Ti6Ge2Si (space group P-62m) by DFT-PBEsol (remark: without LO-TO splitting) → highest Γ-point phonon frequency 470 cm^-1
Sc2Li2Se3Te (space group C2) by HSE06+BSE → binding energy E_b of the lowest-energy direct exciton 0.727 eV, photon energy of the first optically allowed exciton resonance 2.428 eV
TiIrRhIn (space group I-4m2) by MACE-MPA-0 (machine-learned potential) → bulk elastic modulus 196 GPa
AgYNa2I6 (space group R3) by DFT-r2SCAN → average electronic part of the relative permittivity 3.644, static refractive index n(0) averaged over directions 1.909, optical birefringence (extraordinary minus ordinary) -0.119
KNbO3 (space group P4mm), +1% uniaxial strain along [001] by DFT-HSE06 → calculated E_gap 2.97 eV
CaFeOS (space group P21) by DFT-PBEsol → net magnetic moment μ 0.00 μB/atom
ScYSeS (space group Pm) by DFT-r2SCAN → mean bond length at the Se site for 6-fold coordination 2.812 angstrom, mean bond length at the S site for 6-fold coordination 2.718 angstrom
W4Zn3CdSe16 (space group P2) by DFT-PBEsol → ΔH_f -0.19 eV/atom
titanium dioxide (TiO2) (space group P-3m1) by r2SCAN+D3(BJ) → mean atomic volume 11.5 Å3/atom; vs expt.: TiO2 (P42/mnm): volume 10.39 Å³/atom (diffraction)
D019 Co3W, (0001) in-plane biaxial strain of -2% by PET-OMat-S (machine-learned potential) → strain energy E_s 16.60 meV per atom, average of the two in-plane principal stresses (tension taken as positive) -12.10 GPa
HfZrGe2O8 (space group I-4m2), +1.6% biaxial strain in the (100) plane by DFT-r2SCAN → calculated direct gap E_g,dir 4.860 eV
SnInAu6 (space group Fm-3m) by MS2 → ΔH_f -0.09 eV/atom
Ga2AlN2P (space group Imm2), +1.5% biaxial strain in the (100) plane, other dimensions held by r2SCAN+D4 → strain energy E_s 7.011 meV per atom, average of the two in-plane principal stresses (tension taken as positive) 5.479 GPa
Hf2MgC (space group R3m) by DFT-PBEsol → lowest ω_opt(Γ) (< 0 if imaginary) 114.4 cm^-1, phonon resistivity ρ_ph perpendicular to c at T = 300 K 21.57 μΩ·cm, phonon resistivity ρ_ph parallel to c at T = 300 K 59.51 μΩ·cm, total EPC strength λ 0.305, electronic mean free path at T = 300 K 6.184 nm
zinc-blende cadmium selenide, uniaxial strain ε = -0.8% along [111] by Stillinger-Weber (force field) → mean atomic volume 27.6 Å3/atom; vs expt.: unstrained CdSe (P63mc): volume 28.05 Å³/atom (diffraction)
H6O2ICl (space group R3m) by HSE06+D3 → mean atomic volume 14.5 Å3/atom
indium monosulfide (InS) (space group Pnnm), under biaxial strain of +1% in the (001) plane, other dimensions fixed by DFT-r2SCAN (remark: without LO-TO splitting) → highest Γ-point phonon frequency 333 cm^-1; vs expt.: unstrained InS (Pnnm): highest zone-centre phonon 317.6 cm⁻¹ (single crystal, 300 K, Raman scattering)
Zr2Hf2CN3 (space group P4mm) by DFT-r2SCAN → ΔH_f -1.73 eV/atom
LiNaRb3I5 (space group Imm2) by DFT-PBEsol → bulk elastic modulus 14 GPa
PbGeTe3 (space group P-31m) by optB86b-vdW → ΔH_f -0.13 eV/atom
LaMn2Ge2N (space group Cmmm), +2% biaxial strain in the (001) plane by HSE03 → mean density of states in a window of roughly ±0.4 eV centred on E_F 0.414 states/eV per atom, maximum site-projected spin moment 3.877 μB, strain energy E_s 6.835 meV per atom, average of the two in-plane principal stresses (tension taken as positive) 3.065 GPa
TiSn2S3Se3 (space group P3m1) by DFT (LDA) → calculated E_gap 0.15 eV
InAl2Co4Mn (space group Pmmm) by HLE17 → net magnetic moment μ 0.75 μB/atom
Al6ZnSiN8 (space group P-42m) by DFT-r2SCAN (remark: doubtful) → directionally averaged hole effective mass (harmonic mean) 1.101 m_0
SrMgSe2 (space group R-3m) by PET-OMat-S (machine-learned potential) (remark: without LO-TO splitting) → highest Γ-point phonon frequency 246 cm^-1
RuAsTe (space group P21/c) by DFT-HSE06 → lowest ω_opt(Γ) (< 0 if imaginary) 103.6 cm^-1
Sc3Cu3SiSe8 (space group P-4), (001) in-plane biaxial strain of -1.2% by DFT-PBEsol → mean atomic volume 23.7 Å3/atom
Na2ZrCl6 (space group I4/m) by DFT-r2SCAN → mass density 2.344 g/cm3, average nearest-neighbor distance ⟨d_NN⟩ 2.545 angstrom, length of lattice vector a 7.550 angstrom, lattice parameter c 8.699 angstrom, mean bond length at the Na site for 8-fold coordination 3.298 angstrom; vs expt.: Na2ZrCl6 (P-3m1): density 2.43 g/cm³ (298 K)
Ga2InSbAs2 (space group Cm) by DFT-r2SCAN → bulk elastic modulus 60 GPa
VTaCaO6 (space group Cm) by DFT-r2SCAN → calculated E_gap 2.71 eV
AlB2-type zirconium diboride by DFT-HSE06 (remark: without LO-TO splitting) → highest Γ-point phonon frequency 800 cm^-1
LaCN2I (space group P21/m) by DFT-PBEsol → max. Γ phonon freq. (computed cell) 2000 cm^-1